Simulation summary

Formula & Space group & expt. & Functional & Remark & Energy of formation [eV/atom] \\
\hline
Au2NiAg & F-43m & - & PET-OMat-S (machine-learned potential) & - & 0.11 \\
CdSSeSn & P4/mmm, tetragonal & - & MACE-MPA-0 (machine-learned potential) & doubtful: it includes the strain energy of another functional's geometry & -0.42 \\
AgP₂SbSe₆ & C2, monoclinic & - & MACE-MPA-0+D3(BJ) (machine-learned potential) & - & -0.16 \\
HfTa2W2C5 & Imm2 & - & TPSS & doubtful: it includes the strain energy of another functional's geometry & -0.45 \\
FeMo₄Se₈ & F4̄3m, cubic & - & PBEsol & - & -0.49 \\
InN₃Y₂ & I4/mmm, tetragonal & - & PET-OMat-S (machine-learned potential) & - & -1.10 \\
HfP₂S₆ & Fdd2, orthorhombic & - & LAK & doubtful: it includes the strain energy of another functional's geometry & -0.86 \\
O₆Pb₂SnZr & P4/mmm, tetragonal & - & PBEsol & doubtful: it includes the strain energy of another functional's geometry & -2.07 \\
YBa2Cu3O7 & Pmmm & formation enthalpy -2.12 eV/atom (solution calorimetry) & r2SCAN & - & -2.05 \\
Zr₂CH & R3̄m, rhombohedral & - & PET-OMat-S (machine-learned potential) & - & -0.72 \\
ScAl3C3 & P63/mmc & - & optB88-vdW & doubtful: it includes the strain energy of another functional's geometry & -0.54 \\
CHfNZr & P3m1, trigonal & - & PBE & - & -1.21 \\